Bulk modulus: theory against experiment

high quartz (SiO2)
- calculated, MACE-MPA-0 (machine-learned potential): 139.5 GPa
- calculated, PBE: 135 GPa
- calculated, BKS (force field): 172.6 GPa
- calculated, CHGNet 0.3.0 (machine-learned potential): 131.2 GPa
- calculated, SevenNet-0 (machine-learned potential): 132.5 GPa
- calculated, rev-vdW-DF2: 130.1 GPa
- experiment: 54 GPa (high quartz, high-temperature phase)

MgSiO3 (Pnma)
- calculated, PBE: 229 GPa
- calculated, r²SCAN: 167 GPa
- experiment: 247 GPa (perovskite, single crystal, K' assumed 4, DAC single-crystal XRD)

ilmenite-type MgGeO3 (R-3)
- calculated, PBE: 163.7 GPa
- calculated, PET-OMAD-S (machine-learned potential): 173.7 GPa
- calculated, HSE06: 188.6 GPa
- calculated, PET-MAD-S 1.6+D3(BJ) (machine-learned potential): 186 GPa
- calculated, rigid-ion Morse (force field): 188 GPa
- calculated, r²SCAN: 188 GPa
- calculated, PBEsol: 177.8 GPa
- calculated, the RPA on the bulk modulus (on r²SCAN's orbitals): 193 GPa
- experiment: 195 GPa (ilmenite, powder, isothermal, diamond anvil cell XRD)

N (R-3c)
- calculated, r²SCAN+rVV10: 3.2 GPa
- experiment: 2.98 GPa (hexagonal ε, high-pressure phase, extrapolated to zero pressure, diamond anvil XRD)

LaAg (Pm-3m)
- calculated, PET-OMAD-S (machine-learned potential): 55.68 GPa
- calculated, CHGNet 0.3.0 (machine-learned potential): 49.11 GPa
- calculated, LDA: 65 GPa
- calculated, PET-OMat-S (machine-learned potential): 47.99 GPa
- calculated, r²SCAN: 54.89 GPa
- calculated, PBEsol: 57.96 GPa
- calculated, MACE-MPA-0 (machine-learned potential): 48.1 GPa
- calculated, PBE: 50.55 GPa
- experiment: 48.9 GPa (270 K, from measured elastic constants)

filled skutterudite NaFe4Sb12
- calculated, r²SCAN: 71 GPa
- experiment: 94 GPa (filled skutterudite, 300 K, high-pressure synchrotron powder XRD)
- experiment: 85 GPa (filled skutterudite, compression to 9.5 GPa)

filled skutterudite LaFe4P12
- calculated, r²SCAN: 164 GPa
- experiment: 150 GPa (powder, high-pressure synchrotron XRD)

C14 Laves phase TiCr2
- calculated, vdW-DF2: 180 GPa
- calculated, revTPSS: 216 GPa
- calculated, r²SCAN: 211 GPa
- calculated, PBEsol: 214 GPa
- calculated, LDA: 228 GPa
- calculated, revPBE+D3: 216 GPa
- calculated, PBE: 198 GPa
- calculated, vdW-DF-cx: 212 GPa
- experiment: 159 GPa (C14)